{"formula": "alpha′-Ag₃In", "sg": "Pm3̄m", "xc": "r2SCAN", "volume [Å³/atom]": 18, "experiment": "volume = 17.79 Å³/atom (diffraction)"}
{"formula": "TbNi₂Ga", "sg": "Pmma", "xc": "PBE", "volume [Å³/atom]": 16}
{"formula": "Ti₄TaP₅", "sg": "P6̄m2", "xc": "r2SCAN", "volume [Å³/atom]": 16}
{"formula": "MoPt2Si3", "sg": "Pmc21", "xc": "PBE", "volume [Å³/atom]": 15, "experiment": "volume = 14.57 Å³/atom (293 K, diffraction)"}
{"formula": "Rb₄PdC₁₆Br₆", "sg": "Cm", "xc": "r2SCAN+rVV10", "volume [Å³/atom]": 19}
{"formula": "Rb₃Mn₂Cl₇", "sg": "I4/mmm", "xc": "r2SCAN+U+rVV10", "volume [Å³/atom]": 27, "experiment": "volume = 27.78 Å³/atom (diffraction)"}
{"formula": "LaZnI", "sg": "P3̄m1", "xc": "r2SCAN+rVV10", "volume [Å³/atom]": 32}
{"formula": "SbCl5", "sg": "P63/mmc", "xc": "HSEsol", "volume [Å³/atom]": 35, "experiment": "volume = 32.43 Å³/atom (diffraction)"}
{"formula": "6R-lead iodide", "xc": "vdW-DF-cx", "volume [Å³/atom]": 42, "experiment": "volume = 41.84 Å³/atom (diffraction)"}
{"formula": "LiSc₂NbO₆", "sg": "R3", "xc": "r2SCAN", "volume [Å³/atom]": 11}
{"formula": "Cs₃Cr₂I₃Br₆", "sg": "R3m", "xc": "PBE", "volume [Å³/atom]": 39}
{"formula": "Cr₃MoO₈", "sg": "Immm", "xc": "PBE+U", "volume [Å³/atom]": 10}
{"formula": "CaRu₂SiAs", "sg": "I4mm", "xc": "r2SCAN+rVV10", "volume [Å³/atom]": 17}
{"formula": "rosiaite-type manganese antimonate", "xc": "r2SCAN+U+rVV10", "volume [Å³/atom]": 12, "experiment": "volume = 12.16 Å³/atom (298 K, diffraction)"}
{"formula": "ZrAuCd", "sg": "P6̄2m", "xc": "r2SCAN", "volume [Å³/atom]": 20}
{"formula": "LaAcAg₂As₄", "sg": "Cm", "xc": "r2SCAN+rVV10", "volume [Å³/atom]": 23}
{"formula": "Ca2AuBi", "sg": "Fm-3m", "xc": "r2SCAN+rVV10", "volume [Å³/atom]": 27}
{"formula": "BaAl2As2O7", "sg": "Cm", "xc": "r2SCAN", "volume [Å³/atom]": 18}
{"formula": "Sr₃Al₂As₃P", "sg": "C2", "xc": "r2SCAN+rVV10", "volume [Å³/atom]": 26}
{"formula": "KBa2Cu3As3", "sg": "P-62m", "xc": "r2SCAN+rVV10", "volume [Å³/atom]": 24}
{"formula": "Cs₂PtO₄", "sg": "I4/mmm", "xc": "r2SCAN+rVV10", "volume [Å³/atom]": 24}
{"formula": "CsRbF₄", "sg": "I4₁/amd", "xc": "PBE0", "volume [Å³/atom]": 22}
{"formula": "Li₁₃Co₆RuO₂₀", "sg": "P2", "xc": "r2SCAN+U", "volume [Å³/atom]": 8}
{"formula": "YFe₃CoB₄", "sg": "P2₁/m", "case": "spin polarisation off", "xc": "r2SCAN", "volume [Å³/atom]": 10}